Relaxed structures from a DFT study of vanadium (V, which isn't a vacancy) on Mg's site in MgO (Fm-3m)

They can include metastable forms and reference structures, such as a clean host or a free molecule. Learned potentials proposed many of the starting structures, and made any amorphous part.

A periodic cell (Mg79O80V, atomic moments summing to 2.7 μB), relaxed in r2SCAN:
160
Lattice="-4.204 8.408 8.408 -8.408 8.408 -4.204 -4.204 -8.408 8.408" pbc="T T T"
O -4.204 4.204 -2.102
Mg -8.408 6.302 -2.099
O -6.308 6.307 -2.103
O -8.408 8.408 -2.061
V 0 0 0
O -4.207 2.105 -0.001
Mg -2.105 2.106 0
Mg -8.409 4.203 0.001
O -6.307 4.205 0
Mg -4.205 4.205 0
O -8.409 6.303 0.003
Mg -6.307 6.306 0.001
Mg -8.408 8.408 0.011
Mg -6.306 0 2.102
O -4.207 0 2.104
Mg -2.106 0 2.105
O -10.511 2.101 2.103
Mg -8.407 2.102 2.103
O -6.306 2.102 2.102
Mg -4.205 2.102 2.101
O -2.101 2.101 2.1
Mg -10.51 4.206 2.103
O -8.408 4.203 2.103
Mg -6.306 4.204 2.102
O -4.204 4.203 2.101
O -10.51 6.307 2.103
Mg -8.408 6.305 2.103
O -6.306 6.306 2.102
Mg -10.512 8.408 2.103
O -8.409 8.408 2.103
Mg -6.306 8.408 2.102
O -10.51 10.509 2.103
Mg -8.408 10.511 2.103
Mg -10.51 12.611 2.103
O -2.102 -4.204 4.204
Mg -6.305 -2.103 4.204
O -4.204 -2.102 4.203
Mg -2.102 -2.102 4.205
O -10.468 0 4.204
Mg -8.397 0 4.204
O -6.304 0 4.205
Mg -4.204 0 4.205
O -2.104 0 4.207
Mg -10.507 2.106 4.204
O -8.404 2.105 4.204
Mg -6.305 2.103 4.204
O -4.204 2.102 4.203
Mg -2.102 2.102 4.205
O -10.507 4.208 4.204
Mg -8.406 4.205 4.205
O -6.305 4.205 4.204
Mg -4.204 4.203 4.202
O -2.102 4.204 4.204
Mg -10.509 6.307 4.204
O -8.407 6.307 4.204
Mg -6.305 6.306 4.203
O -4.203 6.303 4.201
O -10.51 8.408 4.203
Mg -8.409 8.408 4.204
O -6.308 8.408 4.201
Mg -10.509 10.509 4.204
O -8.407 10.51 4.204
O -10.507 12.608 4.204
Mg -6.305 -4.202 6.306
O -4.204 -4.2 6.303
Mg -8.407 -2.102 6.306
O -6.305 -2.101 6.306
Mg -4.204 -2.101 6.305
Mg -10.507 0 6.309
O -8.405 0 6.308
Mg -6.305 0 6.308
O -4.205 0 6.306
Mg -12.613 2.106 6.309
O -10.512 2.101 6.305
Mg -8.407 2.102 6.306
O -6.305 2.101 6.306
Mg -4.204 2.101 6.305
O -12.613 4.208 6.309
Mg -10.511 4.206 6.306
O -8.408 4.204 6.306
Mg -6.305 4.203 6.306
O -4.204 4.2 6.303
Mg -12.612 6.307 6.307
O -10.511 6.307 6.306
Mg -8.409 6.306 6.306
O -6.304 6.307 6.307
Mg -4.204 6.302 6.303
O -12.611 8.408 6.305
Mg -10.511 8.408 6.304
O -8.411 8.408 6.304
Mg -6.309 8.408 6.302
Mg -12.612 10.509 6.307
O -10.511 10.509 6.306
Mg -8.409 10.51 6.306
O -12.612 12.608 6.309
Mg -10.511 12.61 6.306
O -4.204 -6.265 8.408
O -6.309 -4.2 8.408
Mg -4.204 -4.193 8.408
O -8.409 -2.102 8.408
Mg -6.307 -2.101 8.408
O -4.204 -2.1 8.408
O -10.508 0 8.411
Mg -8.407 0 8.408
O -6.306 0 8.409
Mg -4.204 0 8.408
O -12.613 2.105 8.411
Mg -10.511 2.102 8.409
O -8.409 2.102 8.408
Mg -6.307 2.101 8.408
O -4.204 2.1 8.408
Mg -12.613 4.205 8.409
O -10.511 4.203 8.408
Mg -8.41 4.203 8.407
O -6.309 4.2 8.407
Mg -4.204 4.193 8.408
O -12.612 6.307 8.409
Mg -10.511 6.305 8.408
O -8.411 6.303 8.407
Mg -6.309 6.302 8.408
O -4.204 6.265 8.408
Mg -12.612 8.408 8.407
O -10.512 8.408 8.407
Mg -8.419 8.408 8.408
O -6.348 8.408 8.408
O -12.612 10.51 8.409
Mg -10.511 10.512 8.408
Mg -6.306 -4.202 10.509
Mg -8.408 -2.103 10.509
O -6.306 -2.101 10.509
O -8.407 0 10.508
Mg -6.304 0 10.509
O -10.51 2.102 10.51
Mg -8.408 2.103 10.509
O -6.306 2.101 10.509
O -12.612 4.205 10.511
Mg -10.51 4.204 10.51
O -8.408 4.205 10.509
Mg -6.306 4.202 10.509
O -14.715 6.307 10.511
Mg -12.611 6.306 10.511
O -10.51 6.306 10.51
Mg -8.409 6.306 10.509
O -6.305 6.307 10.508
Mg -14.71 8.408 10.507
O -12.609 8.408 10.508
Mg -6.306 -2.102 12.611
Mg -8.408 0 12.601
O -6.304 0 12.609
Mg -10.509 2.102 12.611
O -8.408 2.105 12.608
Mg -6.306 2.102 12.611
Mg -12.611 4.203 12.612
O -10.509 4.203 12.612
Mg -8.408 4.205 12.61
Mg -14.71 6.302 12.612
O -12.609 6.303 12.612
O -8.408 0 14.673
O -10.509 2.101 14.715
Mg -8.408 2.106 14.711

A periodic cell (Mg79O80V, charge +2, atomic moments summing to 1 μB), relaxed in r2SCAN:
160
Lattice="-4.204 8.408 8.408 -8.408 8.408 -4.204 -4.204 -8.408 8.408" pbc="T T T"
O -8.407 8.408 -2.287
O -4.204 4.204 -2.102
Mg -8.408 6.256 -2.077
O -6.322 6.32 -2.115
V 0 0 0
O -4.197 2.091 0.002
Mg -2.132 2.133 0
Mg -8.409 4.197 0.005
O -6.31 4.206 -0.003
Mg -4.21 4.21 0
O -8.407 6.326 -0.016
Mg -6.303 6.302 0.002
O -10.486 8.408 -0.016
Mg -8.408 8.408 0.067
Mg -6.306 0 2.102
O -4.196 0 2.087
Mg -2.149 0 2.128
O -10.526 2.088 2.114
Mg -8.401 2.108 2.099
O -6.306 2.102 2.102
Mg -4.212 2.108 2.105
O -2.086 2.088 2.09
Mg -10.505 4.214 2.101
O -8.411 4.205 2.103
Mg -6.306 4.206 2.102
O -4.201 4.205 2.101
O -10.506 6.308 2.101
Mg -8.408 6.304 2.111
O -6.306 6.311 2.102
Mg -10.511 8.408 2.113
O -8.403 8.408 2.116
Mg -6.306 8.408 2.102
O -10.506 10.508 2.101
Mg -8.408 10.512 2.111
Mg -10.505 12.603 2.101
O -2.102 -4.204 4.204
Mg -6.298 -2.104 4.204
O -4.196 -2.1 4.201
Mg -2.104 -2.105 4.208
O -10.61 0 4.202
Mg -8.357 0 4.203
O -6.295 0 4.2
Mg -4.206 0 4.209
Mg -10.48 2.133 4.204
O -8.415 2.09 4.202
Mg -6.299 2.104 4.204
O -4.196 2.1 4.201
Mg -2.104 2.105 4.208
O -10.522 4.198 4.205
Mg -8.402 4.21 4.204
O -6.302 4.207 4.207
Mg -4.204 4.197 4.199
O -2.102 4.204 4.204
Mg -10.509 6.314 4.206
O -8.405 6.308 4.213
Mg -6.31 6.302 4.201
O -4.205 6.326 4.22
O -10.508 8.408 4.211
Mg -8.416 8.408 4.206
O -6.285 8.408 4.224
Mg -10.509 10.502 4.206
O -8.405 10.508 4.212
O -10.522 12.619 4.205
Mg -6.309 -4.195 6.303
O -4.202 -4.208 6.319
Mg -8.4 -2.106 6.306
O -6.304 -2.102 6.303
Mg -4.202 -2.093 6.305
Mg -10.461 0 6.328
O -8.413 0 6.288
Mg -6.295 0 6.305
O -4.196 0 6.301
O -10.526 2.088 6.293
Mg -8.4 2.107 6.305
O -6.304 2.102 6.304
Mg -4.202 2.094 6.305
Mg -12.613 2.152 6.331
O -12.614 4.2 6.293
Mg -10.507 4.213 6.309
O -8.408 4.204 6.306
Mg -6.31 4.195 6.303
O -4.202 4.208 6.319
Mg -12.615 6.315 6.307
O -10.512 6.307 6.308
Mg -8.417 6.302 6.307
O -6.29 6.32 6.319
Mg -4.204 6.256 6.281
O -12.621 8.408 6.311
Mg -10.521 8.408 6.307
O -8.404 8.408 6.324
Mg -6.355 8.408 6.284
Mg -12.615 10.502 6.307
O -10.512 10.51 6.308
Mg -8.417 10.515 6.306
O -12.614 12.616 6.293
Mg -10.507 12.603 6.309
O -4.204 -6.405 8.408
O -6.294 -4.21 8.407
Mg -4.204 -4.15 8.408
O -8.411 -2.1 8.4
Mg -6.307 -2.094 8.406
O -4.204 -2.092 8.408
O -10.532 0 8.388
Mg -8.401 0 8.406
O -6.309 0 8.4
Mg -4.204 0 8.408
O -12.611 2.082 8.392
Mg -10.506 2.106 8.411
O -8.411 2.1 8.399
Mg -6.307 2.095 8.406
O -4.204 2.093 8.408
Mg -12.613 4.211 8.413
O -10.514 4.202 8.405
Mg -8.414 4.199 8.408
O -6.294 4.21 8.407
Mg -4.204 4.15 8.408
O -12.62 6.308 8.411
Mg -10.518 6.304 8.408
O -8.401 6.318 8.41
Mg -6.336 6.275 8.408
O -4.204 6.405 8.408
Mg -12.611 8.408 8.403
O -10.521 8.408 8.412
Mg -8.46 8.408 8.409
O -6.207 8.408 8.41
O -12.62 10.508 8.411
Mg -10.518 10.512 8.408
Mg -6.311 -4.194 10.511
Mg -8.409 -2.104 10.501
O -6.31 -2.1 10.511
O -8.414 0 10.496
Mg -6.305 0 10.499
O -10.51 2.097 10.51
Mg -8.409 2.104 10.501
O -6.31 2.1 10.511
O -12.615 4.203 10.511
Mg -10.51 4.202 10.51
O -8.406 4.203 10.509
Mg -6.311 4.195 10.511
O -14.73 6.32 10.522
Mg -12.605 6.3 10.507
O -10.51 6.306 10.51
Mg -8.415 6.3 10.513
O -6.29 6.32 10.498
Mg -14.667 8.408 10.484
O -12.62 8.408 10.525
Mg -8.408 0 12.545
Mg -6.305 -2.105 12.608
O -6.33 0 12.628
Mg -10.514 2.106 12.609
O -8.409 2.082 12.628
Mg -6.305 2.105 12.608
Mg -12.607 4.199 12.612
O -10.506 4.202 12.615
Mg -8.408 4.211 12.607
Mg -14.684 6.275 12.612
O -12.619 6.318 12.61
O -10.495 2.088 14.727
Mg -8.408 2.152 14.689
O -8.409 0 14.899

A periodic cell (Mg38O39V, charge +3), relaxed in HSE06:
78
Lattice="-6.306 4.204 6.306 -6.306 -6.306 4.204 6.306 4.204 6.306" pbc="T T T"
O 0.001 -0.002 1.884
O -2.086 -2.086 2.08
Mg -2.147 -0.001 2.141
Mg -4.157 -4.162 4.198
O -4.221 -2.111 4.199
Mg -2.104 -2.101 4.195
Mg -4.2 0.003 4.202
O -2.083 -0.002 4.192
O -4.217 2.118 4.216
Mg -2.099 2.1 4.203
O 0.001 2.074 4.192
Mg 2.101 2.1 4.203
Mg 0.001 0.002 4.28
Mg -6.305 -4.169 6.346
O -4.218 -4.224 6.284
O -6.305 -2.133 6.28
Mg -4.2 -2.108 6.299
O -2.083 -2.104 6.309
Mg -6.305 -0.078 6.306
O -4.221 0.005 6.302
Mg -2.104 -0.005 6.306
O 0.001 -0.023 6.332
Mg -4.158 2.056 6.302
O -2.11 2.116 6.306
Mg 0.001 2.101 6.306
O 2.112 2.116 6.306
O -6.305 2.312 6.301
O 0.002 4.202 6.301
O -8.416 -2.108 8.419
Mg -6.305 -2.108 8.404
O -4.194 -2.108 8.419
Mg -2.146 -2.105 8.36
Mg -8.405 -0.005 8.403
O -6.305 0.005 8.377
Mg -4.204 -0.005 8.404
O -2.086 -0.019 8.422
Mg 0.001 0.042 8.368
Mg -6.305 2.056 8.439
O -4.218 2.117 8.386
Mg -2.099 2.103 8.404
O 0.001 2.093 8.43
Mg 2.101 2.103 8.404
Mg -4.157 4.203 8.448
O -2.109 4.207 8.387
Mg 0.001 4.207 8.402
O 2.112 4.207 8.387
O -10.721 -2.104 10.505
Mg -8.33 -2.104 10.505
Mg -4.28 -2.104 10.505
O -1.887 -2.104 10.505
O 0.001 -0.215 10.506
O -8.416 -0.018 10.501
Mg -6.305 -0.003 10.501
O -4.195 -0.018 10.501
Mg -2.147 0.042 10.505
O -6.305 2.121 10.476
Mg -4.2 2.103 10.502
O -2.083 2.093 10.506
Mg 0.001 2.18 10.501
O -4.222 4.202 10.498
Mg -2.104 4.207 10.508
O 0.001 4.232 10.526
O -2.087 6.322 10.522
Mg 0.001 6.269 10.462
Mg -6.305 2.095 12.531
Mg -8.405 -0.002 12.604
O -6.305 0.024 12.615
Mg -4.205 -0.002 12.605
O -2.086 -0.02 12.59
O -4.221 2.1 12.615
Mg -2.104 2.096 12.605
Mg -4.2 4.199 12.612
O -2.084 4.209 12.607
Mg -2.146 6.26 12.608
Mg -4.158 2.099 14.665
O -4.217 4.185 14.727
O -6.305 2.099 14.921
V -6.303 2.101 16.812

A periodic cell (Mg38O39V, charge +2, net moment 1 μB), relaxed in HSE06:
78
Lattice="-6.306 4.204 6.306 -6.306 -6.306 4.204 6.306 4.204 6.306" pbc="T T T"
O 0.001 -0.002 1.892
O -2.091 -2.093 2.088
Mg -2.146 -0.001 2.118
Mg -4.174 -4.18 4.2
O -4.212 -2.108 4.201
Mg -2.105 -2.104 4.194
Mg -4.201 -0.002 4.201
O -2.081 -0.004 4.187
O -4.211 2.11 4.206
Mg -2.099 2.098 4.2
O 0.002 2.075 4.187
Mg 2.102 2.098 4.2
Mg 0.001 0.001 4.261
Mg -6.306 -4.167 6.323
O -4.213 -4.216 6.295
O -6.305 -2.119 6.289
Mg -4.2 -2.104 6.3
O -2.08 -2.102 6.314
Mg -6.305 -0.042 6.303
O -4.211 0.003 6.3
Mg -2.103 -0.002 6.307
O 0.001 -0.022 6.33
Mg -4.175 2.074 6.301
O -2.104 2.108 6.304
Mg 0.001 2.104 6.305
O 2.105 2.109 6.303
O -6.305 2.215 6.3
O -8.409 -2.107 8.413
Mg -6.305 -2.105 8.405
O -4.201 -2.107 8.414
Mg -2.147 -2.105 8.383
Mg -8.407 -0.003 8.403
O -6.305 0.001 8.386
Mg -4.204 -0.003 8.403
O -2.092 -0.013 8.413
Mg 0.001 0.043 8.388
Mg -6.305 2.055 8.419
O -4.212 2.111 8.394
Mg -2.1 2.101 8.404
O 0.002 2.098 8.421
Mg 2.103 2.101 8.404
Mg -4.157 4.203 8.424
O -2.103 4.205 8.393
Mg 0.001 4.204 8.402
O 2.105 4.205 8.393
O -10.623 -2.104 10.506
Mg -8.367 -2.104 10.505
O -6.305 -2.104 10.506
Mg -4.243 -2.104 10.506
O -1.987 -2.104 10.506
O 0.002 -0.116 10.507
O -8.409 -0.01 10.504
Mg -6.304 -0.006 10.502
O -4.199 -0.01 10.504
Mg -2.129 0.024 10.507
O -6.306 2.12 10.477
Mg -4.2 2.1 10.5
O -2.093 2.096 10.508
Mg 0 2.141 10.504
O -4.223 4.2 10.493
Mg -2.104 4.202 10.507
O 0.001 4.217 10.518
O -2.091 6.314 10.512
Mg 0.002 6.265 10.484
Mg -6.304 2.097 12.546
Mg -8.406 0.001 12.607
O -6.306 0.023 12.62
Mg -4.205 0.001 12.607
O -2.093 -0.012 12.601
O -4.223 2.102 12.62
Mg -2.103 2.1 12.606
Mg -4.2 4.203 12.613
O -2.092 4.207 12.605
Mg -2.13 6.278 12.607
Mg -4.158 2.099 14.689
O -4.213 4.191 14.719
O -6.305 2.101 14.915
V -6.305 2.101 16.812

A periodic cell (Mg38O39V, charge +1, net moment 2 μB), relaxed in HSE06:
78
Lattice="-6.306 4.204 6.306 -6.306 -6.306 4.204 6.306 4.204 6.306" pbc="T T T"
O 0.003 -0.001 2.021
O -2.096 -2.1 2.094
Mg -2.12 -0.002 2.117
Mg -4.189 -4.182 4.199
O -4.204 -2.104 4.2
Mg -2.1 -2.105 4.199
Mg -4.202 -0.004 4.2
O -2.091 -0.003 4.194
Mg 0.001 -0.002 4.219
O -4.206 2.103 4.202
Mg -2.1 2.1 4.201
O 0.001 2.09 4.198
Mg 2.103 2.1 4.201
Mg -6.306 -4.185 6.317
O -4.207 -4.209 6.298
O -6.305 -2.108 6.301
Mg -4.203 -2.101 6.302
O -2.092 -2.103 6.307
Mg -6.305 -0.016 6.302
O -4.204 -0.001 6.301
Mg -2.1 0 6.303
O 0.001 -0.007 6.312
O -6.306 2.129 6.298
Mg -4.192 2.08 6.301
O -2.106 2.108 6.302
Mg 0.001 2.103 6.304
O 2.108 2.108 6.302
O 4.28 4.2 6.301
O -8.414 -2.106 8.413
Mg -6.305 -2.104 8.406
O -4.196 -2.106 8.412
Mg -2.121 -2.103 8.383
Mg -8.409 -0.003 8.405
O -6.306 -0.003 8.399
Mg -4.203 -0.004 8.404
O -2.097 -0.005 8.408
Mg 0 0.021 8.396
Mg -6.304 2.078 8.411
O -4.207 2.104 8.399
Mg -2.102 2.102 8.402
O 0.001 2.102 8.409
Mg 2.104 2.102 8.402
Mg -4.181 4.201 8.425
O -2.107 4.204 8.395
Mg 0.002 4.203 8.401
O 2.111 4.204 8.395
O -10.586 -2.102 10.507
Mg -8.388 -2.104 10.506
O -6.306 -2.104 10.505
Mg -4.224 -2.104 10.506
O -8.411 -0.009 10.505
Mg -6.304 -0.004 10.505
O -4.196 -0.01 10.504
Mg -2.111 0.019 10.505
O 0.004 -0.032 10.509
O -6.305 2.106 10.494
Mg -4.205 2.098 10.505
O -2.1 2.099 10.506
Mg 0.001 2.114 10.505
O -4.212 4.202 10.501
Mg -2.101 4.2 10.506
O 0.001 4.206 10.506
O -2.097 6.307 10.508
Mg 0.002 6.283 10.491
Mg -8.407 -0.001 12.606
O -6.305 0.009 12.61
Mg -4.204 -0.002 12.606
O -2.098 -0.005 12.604
Mg -6.305 2.1 12.587
O -4.212 2.101 12.613
Mg -2.102 2.102 12.608
Mg -4.204 4.204 12.609
O -2.1 4.202 12.607
Mg -2.114 6.281 12.608
V 0 8.404 12.606
Mg -4.183 2.099 14.69
O -4.209 4.198 14.714
O -6.305 2.1 14.783

A periodic cell (Mg38O39V, net moment 3 μB), relaxed in HSE06:
78
Lattice="-6.306 4.204 6.306 -6.306 -6.306 4.204 6.306 4.204 6.306" pbc="T T T"
O -2.1 -2.103 2.096
Mg -2.104 -0.001 2.1
O 0.001 -0.003 2.132
Mg -4.2 -4.204 4.199
O -4.201 -2.102 4.199
Mg -2.101 -2.103 4.2
Mg -4.203 -0.002 4.201
O -2.103 -0.001 4.201
Mg 0.001 -0.001 4.207
O -4.204 2.101 4.201
Mg -2.1 2.1 4.201
O 0.001 2.102 4.202
Mg 2.102 2.1 4.201
Mg -6.305 -4.204 6.304
O -4.204 -4.207 6.3
O -6.305 -2.104 6.303
Mg -4.203 -2.104 6.3
O -2.103 -2.105 6.3
Mg -6.305 -0.01 6.303
O -4.2 -0.003 6.302
Mg -2.101 -0.003 6.301
O 0.001 0 6.301
O -6.305 2.066 6.301
Mg -4.2 2.098 6.302
O -2.099 2.098 6.303
Mg 0.001 2.1 6.302
O 2.101 2.098 6.303
O -8.405 -2.105 8.401
Mg -6.305 -2.104 8.403
O -4.205 -2.105 8.401
Mg -2.104 -2.104 8.401
Mg -8.406 -0.003 8.403
O -6.305 -0.004 8.406
Mg -4.204 -0.003 8.403
O -2.1 -0.003 8.405
Mg 0.001 0.001 8.402
Mg -6.305 2.097 8.405
O -4.204 2.101 8.402
Mg -2.1 2.102 8.404
O 0.001 2.102 8.401
Mg 2.102 2.102 8.404
Mg -4.2 4.203 8.406
O -2.099 4.203 8.406
Mg 0.001 4.203 8.404
O 2.101 4.204 8.406
O -10.475 -2.104 10.505
Mg -8.4 -2.104 10.506
O -6.305 -2.104 10.506
Mg -4.211 -2.104 10.506
O -2.135 -2.104 10.506
O -8.405 0.001 10.504
Mg -6.305 -0.002 10.505
O -4.205 0.001 10.504
Mg -2.104 0 10.505
O 0.001 0.033 10.506
O -6.305 2.099 10.506
Mg -4.203 2.101 10.506
O -2.104 2.102 10.505
Mg 0.001 2.108 10.504
O -4.2 4.203 10.507
Mg -2.101 4.202 10.507
O 0.001 4.202 10.504
O -2.1 6.305 10.507
Mg 0.001 6.303 10.503
Mg -8.406 -0.002 12.606
O -6.305 -0.004 12.606
Mg -4.204 -0.002 12.606
O -2.1 -0.003 12.606
Mg -6.305 2.099 12.6
O -4.201 2.099 12.606
Mg -2.101 2.1 12.606
Mg -4.203 4.201 12.607
O -2.103 4.201 12.608
Mg -2.104 6.302 12.608
O -6.305 2.101 14.675
Mg -4.2 2.1 14.707
O -4.204 4.201 14.711
V -6.305 2.1 16.812

A periodic cell (Mg38O39V, charge -1), relaxed in HSE06:
78
Lattice="-6.306 4.204 6.306 -6.306 -6.306 4.204 6.306 4.204 6.306" pbc="T T T"
O -2.104 -2.105 2.096
Mg -2.076 0.003 2.066
O 0.008 -0.01 2.203
Mg -4.22 -4.229 4.199
O -4.195 -2.096 4.198
Mg -2.104 -2.1 4.193
Mg -4.199 0.002 4.2
O -2.107 0 4.205
Mg 0.003 0 4.213
O -4.203 2.099 4.198
Mg -2.101 2.099 4.2
O 0 2.107 4.204
Mg 2.1 2.1 4.201
Mg -6.309 -4.233 6.273
O -4.203 -4.208 6.302
O -6.306 -2.1 6.303
Mg -4.202 -2.11 6.298
O -2.11 -2.107 6.292
Mg -6.306 -0.017 6.306
O -4.197 -0.01 6.302
Mg -2.106 -0.003 6.305
O 0 0.004 6.295
O -6.31 1.99 6.311
Mg -4.229 2.131 6.296
O -2.091 2.091 6.302
Mg 0.002 2.094 6.304
O 2.093 2.089 6.304
O -4.076 4.207 6.309
Mg 2.082 4.201 6.301
O -8.397 -2.106 8.395
Mg -6.305 -2.11 8.395
O -4.215 -2.105 8.392
Mg -2.085 -2.105 8.424
Mg -8.408 -0.005 8.402
O -6.306 -0.012 8.414
Mg -4.203 -0.002 8.403
O -2.103 -0.002 8.405
Mg 0.002 -0.017 8.419
Mg -6.306 2.115 8.388
O -4.201 2.1 8.402
Mg -2.101 2.101 8.404
O 0.002 2.11 8.393
Mg 2.104 2.103 8.405
Mg -4.218 4.204 8.383
O -2.088 4.203 8.415
Mg 0.003 4.208 8.413
O 2.094 4.205 8.412
Mg -8.387 -2.103 10.506
O -6.306 -2.104 10.506
O -2.229 -2.109 10.498
O -8.396 0.009 10.503
Mg -6.304 0.004 10.503
O -4.212 0.007 10.505
Mg -2.073 -0.033 10.511
O 0.007 0.108 10.496
O -6.305 2.095 10.512
Mg -4.199 2.101 10.502
O -2.108 2.108 10.505
Mg 0.002 2.115 10.501
O -4.194 4.205 10.515
Mg -2.101 4.208 10.509
O 0.003 4.198 10.504
O -2.102 6.306 10.505
Mg 0.005 6.332 10.534
Mg -8.405 -0.001 12.606
O -6.304 -0.009 12.603
Mg -4.203 -0.001 12.607
O -2.102 -0.002 12.61
Mg -6.306 2.099 12.594
O -4.197 2.098 12.602
Mg -2.104 2.095 12.607
Mg -4.201 4.199 12.614
O -2.11 4.195 12.61
Mg -2.083 6.327 12.608
O -6.311 2.108 14.605
Mg -4.228 2.095 14.741
O -4.2 4.203 14.71
V -6.305 2.1 16.811

A periodic cell (Mg38O39V, charge -1, net moment 4 μB), relaxed in HSE06:
78
Lattice="-6.306 4.204 6.306 -6.306 -6.306 4.204 6.306 4.204 6.306" pbc="T T T"
O -2.1 -2.103 2.096
Mg -2.101 -0.002 2.098
O 0.001 -0.001 2.131
Mg -4.201 -4.207 4.199
O -4.203 -2.103 4.199
Mg -2.102 -2.103 4.199
Mg -4.203 -0.001 4.201
O -2.103 -0.001 4.202
Mg 0.001 -0.001 4.208
O -4.203 2.101 4.201
Mg -2.1 2.1 4.2
O 0.002 2.102 4.201
Mg 2.103 2.1 4.2
Mg -6.306 -4.207 6.302
O -4.205 -4.207 6.3
O -6.305 -2.103 6.3
Mg -4.202 -2.105 6.3
O -2.103 -2.105 6.299
Mg -6.305 -0.008 6.303
O -4.203 -0.003 6.302
Mg -2.102 -0.003 6.303
O 0.001 -0.002 6.301
O -6.305 2.074 6.302
Mg -4.202 2.102 6.302
O -2.098 2.098 6.302
Mg 0.001 2.098 6.302
O 2.1 2.098 6.302
O -8.405 -2.104 8.401
Mg -6.305 -2.105 8.402
O -4.206 -2.104 8.401
Mg -2.102 -2.104 8.403
Mg -8.407 -0.002 8.404
O -6.305 -0.003 8.404
Mg -4.204 -0.002 8.404
O -2.1 -0.003 8.405
Mg 0.001 -0.004 8.403
Mg -6.305 2.102 8.404
O -4.204 2.101 8.402
Mg -2.1 2.101 8.403
O 0.001 2.101 8.403
Mg 2.103 2.1 8.403
Mg -4.202 4.202 8.404
O -2.098 4.203 8.406
Mg 0.001 4.203 8.406
O 2.101 4.202 8.406
O -10.474 -2.104 10.505
Mg -8.397 -2.104 10.505
O -6.305 -2.104 10.506
Mg -4.213 -2.104 10.506
O -2.136 -2.104 10.506
O -8.404 0 10.505
Mg -6.305 0 10.505
O -4.206 0 10.505
Mg -2.102 -0.003 10.505
O 0.001 0.025 10.505
O -6.305 2.1 10.507
Mg -4.202 2.102 10.504
O -2.101 2.101 10.505
Mg 0.001 2.107 10.504
O -4.201 4.203 10.508
Mg -2.102 4.204 10.507
O 0.001 4.202 10.508
O -2.099 6.306 10.507
Mg 0.002 6.305 10.505
Mg -8.407 -0.002 12.607
O -6.306 -0.003 12.606
Mg -4.204 -0.002 12.607
O -2.101 -0.003 12.606
Mg -6.305 2.099 12.599
O -4.201 2.1 12.605
Mg -2.101 2.099 12.606
Mg -4.202 4.201 12.609
O -2.101 4.201 12.608
Mg -2.102 6.305 12.608
O -6.305 2.099 14.676
Mg -4.203 2.1 14.71
O -4.204 4.201 14.711
V -6.305 2.101 16.812

A periodic cell (Mg38O39V, charge +3), relaxed in DD-RSH-CAM:
78
Lattice="-6.306 4.204 6.306 -6.306 -6.306 4.204 6.306 4.204 6.306" pbc="T T T"
O 0.001 -0.001 1.861
O -2.087 -2.087 2.081
Mg -2.147 0 2.141
Mg -4.157 -4.163 4.198
O -4.223 -2.111 4.2
Mg -2.105 -2.099 4.192
Mg -4.198 0.006 4.205
O -2.081 -0.002 4.192
O -4.216 2.116 4.216
Mg -2.1 2.099 4.203
O 0.001 2.073 4.194
Mg 2.102 2.099 4.203
Mg 0.001 0.006 4.292
Mg -6.305 -4.17 6.345
O -4.217 -4.222 6.285
O -6.305 -2.132 6.279
Mg -4.198 -2.112 6.297
O -2.081 -2.104 6.309
Mg -6.305 -0.092 6.309
O -4.223 0.006 6.301
Mg -2.106 -0.007 6.31
O 0.001 -0.024 6.331
Mg -4.157 2.057 6.303
O -2.109 2.117 6.307
Mg 0.001 2.099 6.309
O 2.111 2.117 6.307
O -6.305 2.335 6.302
O -8.415 -2.109 8.421
Mg -6.305 -2.111 8.402
O -4.195 -2.109 8.421
Mg -2.147 -2.106 8.361
Mg -8.406 -0.005 8.403
O -6.305 0.004 8.376
Mg -4.204 -0.005 8.403
O -2.087 -0.018 8.42
Mg 0.001 0.041 8.368
Mg -6.305 2.056 8.439
O -4.217 2.116 8.388
Mg -2.1 2.103 8.405
O 0.001 2.094 8.431
Mg 2.102 2.103 8.405
Mg -4.156 4.204 8.447
O -2.109 4.208 8.386
Mg 0.001 4.21 8.405
O 2.111 4.207 8.386
O -10.744 -2.104 10.505
Mg -8.317 -2.104 10.506
O -6.305 -2.104 10.506
Mg -4.293 -2.104 10.506
O -1.865 -2.104 10.505
O 0.001 -0.238 10.504
O -8.415 -0.019 10.5
Mg -6.305 -0.001 10.498
O -4.195 -0.019 10.5
Mg -2.147 0.041 10.504
O -6.305 2.122 10.477
Mg -4.198 2.105 10.498
O -2.081 2.092 10.506
Mg 0.001 2.192 10.498
O -4.223 4.202 10.498
Mg -2.106 4.21 10.511
O 0.001 4.231 10.528
O -2.087 6.32 10.522
Mg 0.001 6.269 10.462
Mg -6.305 2.092 12.517
Mg -8.406 -0.001 12.604
O -6.305 0.025 12.613
Mg -4.204 -0.001 12.604
O -2.087 -0.018 12.591
O -4.223 2.1 12.615
Mg -2.106 2.092 12.602
Mg -4.198 4.197 12.616
O -2.081 4.21 12.607
Mg -2.147 6.261 12.609
Mg -4.157 2.098 14.666
O -4.217 4.186 14.726
O -6.305 2.098 14.944
V -6.304 2.101 16.812
